DFT results

- WMoSe3Te (P3m1), -2.25% uniaxial strain along [11-20]: rev-vdW-DF2 hole effective mass mh* harmonically averaged over directions 1.324 m0, E_strain 6.094 meV atom⁻¹, uniaxial normal stress (compression negative) -4.018 GPa
- Au8O3S (P-42m), +1.6% biaxial strain in the (001) plane, other dimensions held: LDA theoretical minimum direct band gap 0.300 eV
- A15 Cr3Si, pressure: 4 GPa: optB88-vdW atomic volume 11 Å3/atom [lab value: Cr3Si (Pm-3n) at ambient pressure: volume = 11.81 Å³/atom (diffraction)]
- WS2, 2D sheet, uniaxially strained in-plane by +0.5%, normal to a shortest lattice vector: r2SCAN ionisation energy 5.9 eV
- HfSnTe4 (P2/m): rSCAN (remark: doubtful: it includes the strain energy of another functional's geometry) E_f -0.5 eV per atom
- Hf2WTiO8 (Pm): PBEsol magnetization M 0.1 μ_B/atom
- zinc-blende InN, (001)-plane biaxial strain: -2.4%, cell clamped out of plane: PET-MAD-S 1.6 (machine-learned potential) (remark: without LO-TO splitting) highest-frequency Γ mode without LO–TO splitting 505 1/cm [lab value: InN (F-43m): highest zone-centre phonon = 457 cm⁻¹ (film, Raman scattering)]
- Mg3ZnSe4 (Pm-3m): PBE Hill shear modulus 39.35 GPa, E_VRH 97.76 GPa, elastic constant C11 114.1 GPa, elastic constant C12 37.74 GPa, elastic constant C44 40.15 GPa, Poisson's ratio (Voigt–Reuss–Hill average) 0.242
- SiC7 (P-43m), (001)-plane biaxial strain: +2.4%, cell clamped out of plane: PBE minimum optical phonon frequency ω_min at the Γ point (imaginary modes negative) 518.3 1/cm
- HfZrH4 (P4/mmm): r2SCAN (remark: doubtful: the cells may differ in a second way, such as a distortion that only some of them made, so their differences needn't come from the stated change) theoretical density 8.511 g cm⁻³
- Ir4SiGe (P-6m2): r2SCAN average DOS within approximately ±0.2 eV of the Fermi level 0.464 states/eV per atom
- MnNi2In (Fm-3m): LDA atomic volume 13 Å3/atom [lab value: volume = 13.96 Å³/atom (diffraction)]
- Si3C5 (Cm): rev-vdW-DF2 E_f 0.6 eV per atom
- Zr2SnSiO8 (Pmmm): PBE (remark: doubtful: it includes the strain energy of another functional's geometry) E_f -2.6 eV per atom
- WMoSe4, 2D sheet: HSE06 ionisation energy 5.6 eV
- Fe2SnSi (P-6m2), in the Fe2SnGe lattice: PBEsol average DOS within approximately ±0.4 eV of the Fermi level 0.815 states/eV per atom, spin polarization near EF -47.85 %, largest on-site spin moment 1.531 Bohr magnetons
- Na2Mn3PdO6 (P-1): PBE+U E_f -1.5 eV per atom
- SnGeSi2O8 (P1), ε_biax = -3% in the (001) plane: PBE E_strain 6.883 meV atom⁻¹, mean in-plane stress σ∥ (positive = tensile) -1.836 GPa
- In2Al2P3Sb (Cmm2): PBEsol hole effective mass mh* harmonically averaged over directions 0.165 m0
- Li4Fe3NiO8 (R-3m), ε_biax = -1.2% in the (0001) plane: PBEsol lattice constant a 5.570 Å, c-axis length 14.19 Å, theoretical density 4.990 g cm⁻³, mean NN distance 1.954 Å, smallest first-neighbour distance of nickel 1.971 Å, largest Ni–ligand distance in the first coordination shell 1.971 Å
- Mg2BVO6 (R3), -4.5% strain applied along the [11-20] axis: PBEsol theoretical bandgap 2.9 eV
- Zn8S7Se (Pm), +3% strain applied along the [010] axis: PET-MAD-S 1.6+D3(BJ) (machine-learned potential) E_strain 4.580 meV atom⁻¹, uniaxial normal stress (compression negative) 2.551 GPa
- BaSrTi2O6 (Fm-3m), -1.2% biaxial strain in the (110) plane: LDA atomic volume 12 Å3/atom
- SrIn2S4 (Cccm), shear strain of +4.5% between the [010] and [100] directions: PBE mean NN distance 2.565 Å, smallest first-neighbour distance of sulfur 2.452 Å, largest S–ligand distance in the first coordination shell 2.582 Å
- IrNi2Si6 (P-3m1): SevenNet-0 (machine-learned potential) Hill shear modulus 8.75 GPa, E_VRH 25.78 GPa, elastic constant C11 166.8 GPa, elastic constant C12 159.5 GPa, elastic constant C13 147.2 GPa, elastic constant C33 224.4 GPa
- GdScO3 (P3m1): LDA atomic volume 12 Å3/atom [lab value: GdScO3 (Pnma): volume = 12.47 Å³/atom (diffraction)]
- TiVMnCu (P4mm): PBEsol E_f -0.1 eV per atom
- FeBiCl (Pmn2_1): SevenNet-l3i5 (machine-learned potential) (remark: without LO-TO splitting) highest-frequency Γ mode without LO–TO splitting 314 1/cm
- wurtzite InP: PBEsol (remark: doubtful) average ε∞ 10.93 [lab value: InP (zincblende, F-43m): electronic permittivity = 9.55]
- KCuVO3 (C2/c): r2SCAN theoretical lowest unoccupied minus highest occupied band energy on the Brillouin-zone sampling grid (can exceed the band gap, 0 if smaller than 0.1 eV) 1.46 eV
- Pb2AlNbO6 (P4/mmm): PBE hole effective mass mh* harmonically averaged over directions 0.478 m0
- RbN2 (I4/mmm): PBEsol+D3(BJ) theoretical bandgap 0.0 eV